NiCu4 [P42/m], external pressure of 8 GPa by DFT (r2SCAN) -> volume 10.8 Å³ per atom
Y3CoGaS7 [P63] by SevenNet-0 (machine-learned potential) -> volume 20.5 Å³ per atom
SiO2 [Ama2], external pressure of 4 GPa by hybrid DFT (HSE06) -> volume 13.7 Å³ per atom [lab value: SiO2 (P3221) at ambient pressure: volume = 12.55 Å³/atom (diffraction)]
C2H6Zn [P21/c], external pressure of 3 GPa by HSE06+D3 -> volume 8.0 Å³ per atom [lab value: C2H6Zn (P21/c) at ambient pressure: volume = 10.61 Å³/atom (150 K, diffraction)]
Co4Ni3 [I4/mmm] by MACE-MPA-0 (machine-learned potential) -> volume 10.9 Å³ per atom
Co2RhNi2Al5 [Amm2], +1% biaxial strain in the (010) plane by DFT (r2SCAN) -> volume 12.1 Å³ per atom
MgVBr6 [R-3], under biaxial strain of -3% in the (0001) plane by DFT (r2SCAN) -> volume 25.3 Å³ per atom
Pt2CoPdNi4Si4 [Amm2] by DFT (r2SCAN) -> volume 12.2 Å³ per atom
Cu2In3Si2 [C2/m] by DFT-PBEsol -> volume 18.3 Å³ per atom
ScInGaAlAs4 [Pm], external pressure of 0.5 GPa by DFT (r2SCAN) -> volume 25.4 Å³ per atom
HgPt5Pd2 [I4/mmm] by SOGGA11 -> volume 15.7 Å³ per atom
KAgO2 [Pmmm] by AM05 -> volume 16.3 Å³ per atom
Ba2Al3FeO8 [P3] by OFR2 -> volume 15.0 Å³ per atom
SnMoTe4 [Cm] by rev-vdW-DF2 -> volume 28.6 Å³ per atom
Mn3Co4Ga [I4/mmm] by DFT-PBEsol -> volume 11.1 Å³ per atom
Mo4Rh8Co3Ni [Cm] by MACE-MPA-0 (machine-learned potential) -> volume 13.6 Å³ per atom
Fe3CoPt2 [P2/m] by EAM (force field) -> volume 12.2 Å³ per atom
Ta3MoW2C3 [P3m1] by hybrid DFT (HSE06) -> volume 13.0 Å³ per atom
Y4C3 [I-43d], external pressure of 3 GPa by DFT (r2SCAN) -> volume 16.9 Å³ per atom
CoNiSi [Pnma], at 15 GPa by DFT (r2SCAN) -> volume 9.9 Å³ per atom
K3TaSeTe3 [R3m] by hybrid DFT (HSE06) -> volume 38.8 Å³ per atom
Ti3VC3 [Cmcm] by DFT (r2SCAN) -> volume 11.1 Å³ per atom
BaCuSbTe3 [P21/m] by SG4 -> volume 31.2 Å³ per atom
TaV3Au8 [Immm] by DFT (r2SCAN) -> volume 17.0 Å³ per atom